HSE06 hybrid DFT gives ZnInAlS4(11-20) surface in #160 (4.0 Å thick) a computed energy gap of 2.7 eV.

LAK gives SnGeSi2O8 in #1 (remark: doubtful: it includes the strain energy of another functional's geometry) a ΔH_mix relative to GeSiO4 (P21) and SnSiO4 (P21) of 8.372 meV per atom.

PET-OMat-S (machine-learned potential) gives Cs3K9In2As6 in Pm a bulk elastic modulus of 12 GPa.

DFT (PBE) gives Ga2Al3P3As2 in #160 a lattice parameter a of 3.958 Å, a c-axis length of 48.48 Å, a density ρ of 3.507 g cm⁻³, a mean nearest-neighbour distance of 2.407 Å and a minimum interatomic distance of 2.383 Å.

DFT (PBE) predicts that TaW2N3(11-20) surface in #187 (4.4 Å thick) has a mean nearest-neighbour distance of 2.111 Å, a film thickness t from the outermost nuclear positions of 2.770 Å and a minimum interatomic distance of 2.083 Å.

DFT (PBEsol) predicts that hcp Co in P63/mmc (under -1.2% of biaxial strain in the (0001) plane) has a max. atomic spin moment m_s of 1.558 μB. When unstrained Co (P63/mmc) is measured, the ordered moment is 1.71 μB (powder, for Co).

r2SCAN meta-GGA gives ordered Hf0.25Zr0.75O2(001) surface in #71 (6.9 Å thick) a CBM depth below vacuum of 3.4 eV.

PBE+D3(BJ) gives Au(110) surface (13.3 Å thick) a computed energy gap of 0.0 eV. As measured, bulk Au (Fm-3m) has a band gap of 0 eV (a metal, no gap).

GFN1-xTB (tight binding) gives ordered Ge0.1Si0.9 in #119 an elastic tensor component C13 of 61.29 GPa, an elastic tensor component C33 of 125.2 GPa, an elastic tensor component C44 of 55.53 GPa, an isotropic Poisson ratio (VRH) of 0.270 and an empirically estimated Vickers hardness of 6.815 GPa.

r2SCAN meta-GGA gives C15 TiCo2 in #227 a density of states within about 0.4 eV of the Fermi energy of 1.320 states/eV per atom.

DFT (PBEsol) gives the (001) surface of RuCo6 in C2/m (11.0 Å film) an E_surf of 3.2 J/m2.

PBE+D3(BJ) predicts that a 2D sheet of FePSe3 in #148 (1L nanosheet) (remark: doubtful) has an ionization energy of 4.7 eV.

DFT (PBE) predicts that Na2TaNbO6 in #146 (remark: doubtful) has a hole effective mass m_h* harmonically averaged over directions of 4.259 m_0.

MACE-MPA-0 (machine-learned potential) predicts that La substituting for Sr in SrIn2P2 in P63/mmc (1 in 6) has a substitution energy of -0.4 eV.

AM05 gives Ge_Si (next to 2 Co, 2 Ni and 6 Si) in CoNi3Si8 in #65 (12.5% Ge doping) a density of states within about 0.4 eV of the Fermi energy of 0.223 states/eV per atom.

DFT (PBEsol) gives HfSnO4(100) surface in #65 (6.8 Å thick) a mean nearest-neighbour distance of 1.999 Å, a film thickness t from the outermost nuclear positions of 6.314 Å and a minimum interatomic distance of 1.951 Å.

B3LYP gives MnNiP2S6 in #5 a computed maximum gap around the Fermi energy of 2.313 eV, a computed E_gap (HOMO-LUMO) of 2.313 eV and a max. atomic spin moment m_s of 4.377 μB.

DFT (PBE) predicts that Ga_Al (site 3 of 4) in TiTaAl4 in #38 (1 out of 24) has a density of states within about 0.4 eV of the Fermi energy of 0.442 states/eV per atom.

DFT (PBE) predicts that HfNbC2(110) surface in #123 (4.6 Å thick) has a vacuum work function of 3.2 eV.

HSE06@PBE predicts that PbFCl-type BaFI(100) surface (6.9 Å thick) has a CBM depth below vacuum of 1.4 eV.

vdW-DF-cx predicts that Zn_Ga (site 4 of 4) in ordered GaSe0.75S0.25 in #156 (+2% biaxial strain in the (0001) plane, 1/16 doping) (remark: doubtful: the moment doesn't fit the electron count, so bands are partly filled on this k-mesh) has a M_tot per cell of 0.517 μB and a max. atomic spin moment m_s of 0.042 μB.

DFT (PBEsol) predicts that W2Mo2Ge3Si5 in #6 has a density of states within about 0.4 eV of the Fermi energy of 0.169 states/eV per atom.

DFT-LDA predicts that HfNiGeSi(100) surface in #31 (7.8 Å thick) has a vacuum work function of 4.4 eV.

DFT (PBEsol) predicts that TaP(11-20) surface in #187 (16.4 Å thick) has a density of states within about 0.2 eV of the Fermi energy of 0.365 states/eV per atom.

DFT (PBEsol) predicts that LaCu2In in Fm-3m has a lattice parameter a of 6.775 Å, a density ρ of 8.134 g cm⁻³, a mean nearest-neighbour distance of 2.934 Å and a minimum interatomic distance of 2.934 Å. In the lab, LaCu2In (Fm-3m) shows a = 6.845 Å (MnCu2Al type).

DFT (PBEsol) gives Si4Sn3Ge in P-43m a bulk elastic modulus of 65 GPa.

rSCAN predicts that Cs2AgBiI4Br2 in I4/mmm (remark: doubtful: it includes the strain energy of another functional's geometry) has a ΔH_mix relative to Cs2AgBiBr6 (Fm-3m) and Cs2AgBiI6 (Fm-3m) of 5.316 meV per atom.

DFT-LDA predicts that a 2D sheet of PtNiS2 in #160 (2 ML) has a cleavage energy of 0.5 J/m2.

DFT (PBE) predicts that In3AlO6 in Cm (remark: doubtful) has a hole effective mass m_h* harmonically averaged over directions of 2.027 m_0.

DFT (PBEsol) predicts that Rb2KAsF6 in Fm-3m has a formation energy of -2.5 eV atom⁻¹.

DFT (PBEsol) gives In2AlP3 in #44 a lattice parameter a of 4.055 Å, a b-axis lattice constant of 12.15 Å, a c-axis length of 5.729 Å, a density ρ of 4.111 g cm⁻³, a mean nearest-neighbour distance of 2.424 Å and a minimum interatomic distance of 2.363 Å.

revPBE predicts that Hf substituting for V in Na3VO4 in I-42m (under +2.4% of biaxial strain in the (001) plane, 1 in 4) has a M_tot per cell of 0.996 μB and a max. atomic spin moment m_s of 0.116 μB.